First-principles data

formula & space group & case & functional & remark & result & measured \\
\hline
BGaNSb & Cmm2 & - & rVV10 & - & volume 19 Å³ per atom & - \\
AlNi3U2 & P6_3/mmc & - & PBEsol & - & vt (polycrystal) 2.095 km/s; θD from elastic constants 286.7 K & - \\
GaMn2Zn & P4/mmm & - & LDA & doubtful: it includes the strain energy of another functional's geometry & ΔEf 0.0 eV per atom & - \\
ordered ZnS0.75Se0.25 & Amm2 & - & r2SCAN+rVV10 & - & ΔEf -0.6 eV per atom & - \\
CuIr4Ti & F-43m & - & LDA & - & volume 15 Å³ per atom & - \\
AsTe & Fm-3m & - & PBEsol & - & density of states N(E) averaged over approximately EF ± 0.2 eV 0.501 states/eV per atom; average Fermi velocity 15.70 10⁵ m/s & - \\
WMo2Se6 & P-6m2 & -1.5% biaxial strain in the (0001) plane & HSE06+D3 & - & conduction-band effective mass 0.48 m₀ & - \\
ordered Mg0.6Hg0.4S & I-4m2 & at the lattice parameters of Mg3Hg2Se5 & mTASK & - & hole effective mass (harmonic mean over directions) 0.831 m₀ & - \\
cubic perovskite strontium stannate & - & +1.5% (111) biaxial strain & r2SCAN & - & conduction-band effective mass 0.21 m₀ & - \\
Zr2Ag & I4/mmm & - & MACE-MPA-0 (machine-learned potential) & - & volume 21 Å³ per atom & volume 21.08 Å³/atom (diffraction) \\
Cl4I2K2W & I4/mmm & - & LDA & - & volume 27 Å³ per atom & - \\
HfTe4V2 & C2/m & - & HSE06 & not the ground state & theoretical band gap 0.0 eV & - \\
RuIrO4 & Pmn21 & -1.2% biaxial strain in the (001) plane & PBEsol & - & energy relative to the unstrained structure 3.059 meV atom⁻¹; mean in-plane normal stress in the tension-positive convention -3.811 GPa & - \\
FeO6RuSr2 & C2/m & +1% strain applied along the [100] axis & r2SCAN & - & total magnetic moment per atom 0.8 μ_B/atom & - \\
ordered GeTe0.5Se0.5 & P4/mmm & -0.5% strain applied along the [110] axis & r2SCAN+rVV10 & - & strain averaged over the two transverse directions -0.004 % & - \\
NO2YZr & I2_12_12_1 & at p = 12 GPa & r2SCAN & - & volume 13 Å³ per atom & - \\